DFT results

Crystal & Symmetry & System & Functional & Volume [Å³ per atom] & observed \\
\hline
macedonite (lead titanate) & - & at 8 GPa & PET-MAD-S 1.6 (machine-learned potential) & 11.9 & PbTiO3 (P4mm) at ambient pressure: volume 12.62 Å³/atom (298 K, diffraction) \\
cubic calcium titanate & #221 & - & DFT-r2SCAN & 11.5 & CaTiO3 (Pnma): volume 11.17 Å³/atom (diffraction) \\
cobalt aluminide & #166 & biaxially strained by -1% in the (0001) plane & MEAM (force field) & 13.2 & - \\
Pb$_{2}$TiSnO$_{6}$ & #25 & at 2 GPa & DFT-PBEsol & 12.9 & - \\